Computed values

hafnium trisulphide (P2₁/m), -0.5% uniaxial strain along [010] by SCAN0 -> calculated E_g^dir 2.867 eV; vs experiment: HfS3 (monoclinic ZrSe3-type, P21/m): smallest direct gap = 2.3 eV (nanostructure, UV-vis-NIR absorption)
ZnAg₉ (Pmmm) by DFT (PBEsol) -> atomic volume 16.4 Å3/atom
Ag₄RuSc₅ (P4/mmm) by DFT (PBEsol) -> ΔE_f -0.38 eV/atom
Sn₂InCuO₆ (R3), -2% uniaxial strain along [11-20] by OFR2 (remark: doubtful: the average over energy may be far from the value at the Fermi level itself, and can even change the other way) -> density of states within about 0.2 eV of the Fermi energy 0.613 states/eV per atom
strontium hexafluoroplumbate(IV) (R3̄) by DFT (r2SCAN) -> ΔE_f -2.92 eV/atom
ordered ZnSnAs₀.₅PSb₀.₅ (P1) by PET-MAD-S 1.6 (machine-learned potential) (remark: without LO-TO splitting) -> highest-frequency Γ mode without LO–TO splitting 322 1/cm
Sn₂PbSr₃O₉ (P3̄m1), at 4 GPa by DFT (r2SCAN) -> calculated bandgap 1.23 eV
KHSe (Cc) by DFT (PBEsol) -> low-frequency dielectric constant 4.9